DFT results

Na3SbO4 in P2/c
functional: r2SCAN meta-GGA
shear modulus: 51 GPa
Young's modulus: 127 GPa

Cu2MgSiS4 in Pmn21
functional: HSE06 hybrid DFT
calculated band gap: 3.06 eV
experiment: band gap 3.2 eV (powder, UV/Vis/NIR diffuse reflectance)

Ga2GeO5 in Pnnm
functional: r2SCAN meta-GGA
magnetic moment: 0.00 μB per atom

Mg2Rh3Si in Cmmm, (010) surface
functional: r2SCAN meta-GGA
surface energy: 1.83 J/m²

BaGdCuO2(BO3) in P4bm
functional: r2SCAN meta-GGA
density: 6.70 g/cm³
energy above competing phases: -3 meV/atom
cohesive energy: 6.09 eV/atom

ZnInPSe in R3m
functional: G0W0 from HSE06
least direct gap by G0W0 from HSE06: 2.07 eV
excess of the least direct gap over the band gap by G0W0 from HSE06: 0.00 eV

Ba2La2Cu2Ti2O11 in P4/mmm
functional: r2SCAN+U
density: 6.42 g/cm³
energy above competing phases: -20 meV/atom

HfCo2B2 in I4/mmm
functional: r2SCAN meta-GGA
density: 10.56 g/cm³
energy above competing phases: 14 meV/atom
cohesive energy: 6.27 eV/atom
states at Fermi level: 0.32 per eV per atom

WFe15 in Pm-3m
functional: r2SCAN meta-GGA
formation energy: 0.03 eV per atom

Rb2InGe4As7 (20-1) in Cm
functional: r2SCAN+rVV10
remark: perhaps lowered by a distortion
surface energy: 0.45 J/m²

Cu4Mo5O17 in P-1
functional: r2SCAN+U+rVV10
shear modulus: 29 GPa
Young's modulus: 77 GPa

Mn5Fe in Cmmm
functional: r2SCAN meta-GGA
volume: 13.5 Å³ per atom